CsGd2CuS4 (space group Cmcm, no. 63) / HSE06 / theoretical VBM–CBM gap: 1.9 eV
RbBaSb (space group Pnma) / HSE06 / theoretical VBM–CBM gap: 1.3 eV
Cs2ZnSnS4 (space group C2/c, no. 15) / r2SCAN+rVV10 / theoretical VBM–CBM gap: 1.9 eV
RuOsBe2Ge2 (space group P4mm) / HSE06 / theoretical VBM–CBM gap: 0.7 eV
Th2SCl2 (space group R-3m) / r2SCAN+rVV10 / theoretical VBM–CBM gap: 0.0 eV
Ag2Zn2ThSiO4(AsO4)2 (space group I41/acd, no. 142) / HSE06 / theoretical VBM–CBM gap: 3.4 eV
FeOsAs4 (space group P2/m) / HSE06 / theoretical VBM–CBM gap: 1.3 eV
powellite (CaMoO4) / HSE06 / theoretical VBM–CBM gap: 5.1 eV [expt.: band gap 4.5 eV (tetragonal scheelite, single crystal, optical absorption)]